Q: What does DFT (r2SCAN) give for Cd₃SeTe₂ [I4/mmm, tetragonal]?
A: The density is 6.962 g/cm³, the mean distance to the nearest neighbour is 2.892 Å, the lattice constant a is 4.214 Å, the lattice constant c is 18.04 Å and the mean distance from the Cd site to its 6 nearest neighbours is 2.990 Å.

Task: estimate the DFT (r2SCAN) result for Ga₂SSn₄ [C2/m, monoclinic].
Answer: density 6.412 g/cm³, mean distance to the nearest neighbour 2.731 Å, lattice constant a 12.57 Å, lattice constant b 3.630 Å, lattice constant c 9.461 Å and β of the conventional cell 129.1 °

Task: estimate the rev-vdW-DF2 result for HfZrVTe6 [R3].
Answer: density 7.094 g/cm³, mean distance to the nearest neighbour 2.796 Å, lattice constant a 6.656 Å, lattice constant c 19.88 Å and mean distance from the Te site to its 3 nearest neighbours 2.838 Å

Q: What does DFT-PBEsol give for O₆Sc₂SrZr [P4/mmm, tetragonal]?
A: The density is 4.855 g/cm³, the mean distance to the nearest neighbour is 2.126 Å, the lattice constant a is 3.921 Å, the lattice constant c is 8.116 Å and the mean distance from the Sc site to its 6 nearest neighbours is 2.006 Å.

Q: What does hybrid DFT (HSE06) give for Ga2Sc3N5 [C2/m]?
A: The density is 5.364 g/cm³, the mean distance to the nearest neighbour is 2.117 Å, the lattice constant a is 9.710 Å, the lattice constant b is 4.451 Å, the lattice constant c is 6.819 Å and the β of the conventional cell is 133.7 °.

Q: What does DFT (r2SCAN) give for Cd2Pb2Se3Te [P3m1]?
A: The density is 5.865 g/cm³, the mean distance to the nearest neighbour is 2.793 Å, the lattice constant a is 4.504 Å, the lattice constant c is 16.18 Å and the mean distance from the Pb site to its 4 nearest neighbours is 2.985 Å.

Q: What does DFT-PBEsol give for CuInS [Pnma, orthorhombic]?
A: The density is 6.030 g/cm³, the mean distance to the nearest neighbour is 2.449 Å, the lattice constant a is 9.235 Å, the lattice constant b is 3.951 Å, the lattice constant c is 6.351 Å and the mean distance from the In site to its 2 nearest neighbours is 2.867 Å.

Q: What does DFT (r2SCAN) give for Hg₅Se₅SnTe [Pmm2, orthorhombic]?
A: The density is 7.120 g/cm³, the mean distance to the nearest neighbour is 2.719 Å, the lattice constant a is 4.428 Å, the lattice constant b is 4.486 Å, the lattice constant c is 19.31 Å and the mean distance from the Sn site to its 4 nearest neighbours is 2.986 Å.

Task: estimate the HSE06+D3 result for zinc-blende MgTe.
Answer: density 3.813 g/cm³, mean distance to the nearest neighbour 2.780 Å, lattice constant a 6.420 Å and shortest distance from Mg to another atom 2.780 Å
When MgTe (F-43m) is measured, a = 6.42 Å (zincblende). When MgTe (wurtzite, P63mc) is measured, the density is 3.85 g/cm³.

Task: estimate the DFT (r2SCAN) result for NbO₈Rb₃ [I4̄2m, tetragonal].
Answer: density 3.948 g/cm³, mean distance to the nearest neighbour 1.862 Å, lattice constant a 7.099 Å, lattice constant c 7.966 Å and mean distance from the Rb site to its first shell of neighbours 3.050 Å
Measurements on NbO8Rb3 (I-42m) find a = 7.061, c = 8.063 Å (single crystal, single-crystal X-ray diffraction).

Q: What does DFT (r2SCAN) give for GeSc₂Se [C2/c, monoclinic]?
A: The density is 4.798 g/cm³, the mean distance to the nearest neighbour is 2.722 Å, the lattice constant a is 7.800 Å, the lattice constant b is 15.53 Å, the lattice constant c is 6.728 Å and the β of the conventional cell is 124.9 °.

Task: estimate the r2SCAN+D3(BJ) result for Ta2Sn3Te10 [P-3m1].
Answer: density 7.240 g/cm³, mean distance to the nearest neighbour 2.884 Å, lattice constant a 3.960 Å, lattice constant c 33.67 Å and mean distance from the Te site to its 3 nearest neighbours 2.884 Å